DFT results

Q: What does hybrid DFT (HSE06) give for CsAu2Cl2I in P2_1/m?
A: The calculated E_gap is 2.4 eV.

Task: estimate the revTPSS result for ordered Sc0.4In0.4Al0.2N in R-3m (at 3 GPa).
Answer: calculated E_gap 1.4 eV

Task: estimate the MACE-MPA-0+D3(BJ) (machine-learned potential) result for Se2S in C2.
Answer: mean atomic volume 28 Å^3/atom

Task: estimate the MACE-MPA-0 (machine-learned potential) result for CsSnFBr2 in P2_1/m (at 6 GPa).
Answer: lowest ω_opt(Γ) (< 0 if imaginary) 38.27 1/cm

Task: estimate the DFT (PBEsol) result for Pd7Pb intermetallic in I4/mmm.
Answer: E_f -0.1 eV atom⁻¹

Task: estimate the DFT (r2SCAN) result for ordered MgSn0.5Si0.5As2 in I-4.
Answer: mass per unit volume 4.034 g/cm^3, avg. NN distance rNN 2.457 Å, lattice constant a 5.994 Å, cell length c 11.35 Å and average Mg-site bond length (4 nearest neighbors) 2.621 Å

Task: estimate the HISS result for the lithium cobalt oxide Li3CoO4 in Cmmm (remark: not the ground state).
Answer: net spin moment 0.2 Bohr magnetons per atom

Task: estimate the hybrid DFT (HSE06) result for Ag3In3Te5Se in Cm.
Answer: calculated E_gap 0.0 eV

Q: What does DFT (r2SCAN) give for ordered AgBr0.5I0.5 in P4_2cm (remark: doubtful: it includes the strain energy of another functional's geometry)?
A: The E_f is -0.4 eV atom⁻¹.

Task: estimate the HISS result for ordered Mg0.25Cd0.25Zn0.5Te0.25S0.75 in Cm (remark: doubtful: it includes the strain energy of another functional's geometry).
Answer: mixing energy relative to MgCdZn2S4 and MgCdZn2Te4 in the P-42m structure 47.49 meV/atom

Q: What does DFT (PBEsol) give for tellurium(IV) oxide in Fdd2 (remark: doubtful: it relaxed to a cell whose proportions differ from the given one's by over 8%)?
A: The mean atomic volume is 15 Å^3/atom.
In experiments on TeO2 (P41212), the volume is 14.66 Å³/atom (diffraction).

Q: What does DFT (r2SCAN) give for the magnesium bismuth oxide MgBi2O6 in C2/m?
A: The mean atomic volume is 14 Å^3/atom.

Task: estimate the DFT (PBEsol) result for CoCu5 intermetallic in Cmmm.
Answer: incompressibility 174 GPa

Q: What does hybrid DFT (HSE06) give for Zn5S3SeTe in R3m (remark: doubtful: it includes the strain energy of another functional's geometry)?
A: The E_f is -0.8 eV atom⁻¹.

Task: estimate the DFT (PBEsol) result for SrAgO2 in P4/mmm.
Answer: incompressibility 107 GPa

Q: What does SevenNet-0 (machine-learned potential) give for Ba5PbSr2Ta4O18 in P-6 (remark: doubtful: the cell and its end members may not have kept one structure)?
A: The mixing energy relative to Ba3SrTa2O9 and Pb3SrTa2O9 in the P63/m structure is 6.740 meV/atom.

Task: estimate the WC result for tantalum monohydride in Cccm (remark: doubtful: it includes the strain energy of another functional's geometry).
Answer: E_f -0.2 eV atom⁻¹

Q: What does HSE06+D3(BJ) give for In2Si4O11 in P-1?
A: The lowest ω_opt(Γ) (< 0 if imaginary) is -217.5 1/cm.

Q: What does r²SCAN+D4 give for PNO in I2_12_12_1 (+1.6% uniaxial strain along [100]) (remark: without LO-TO splitting)?
A: The highest phonon wavenumber at q = 0 (without LO–TO splitting) is 1284 1/cm.

Task: estimate the DFT (PBEsol) result for CsK2ScP2O8 in P-3m1 (-2.4% uniaxial strain along [11-20]).
Answer: static k value 10

Q: What does HSE06+BSE give for lanthanum orthotantalate in Cmc2_1 (remark: doubtful)?
A: The EB of the lowest-lying direct exciton is 0.437 eV and the refractive index n at 589 nm with electron-hole interaction is 2.235.

Task: estimate the PBEsol+DMFT result for FeRh2In intermetallic in R-3m (-1% biaxial strain in the (0001) plane) (remark: not the ground state).
Answer: largest persistent d-electron local moment in the paramagnet 3.041 Bohr magnetons and maximum instantaneous local moment of a d shell 3.155 Bohr magnetons

Q: What does DFT (r2SCAN) give for Ta2Fe2Ir3Rh intermetallic in Fmmm?
A: The E_f is -0.5 eV atom⁻¹.

Q: What does r²SCAN+D3(BJ) give for WMoSe4 in Cm (at 4 GPa)?
A: The mean atomic volume is 19 Å^3/atom.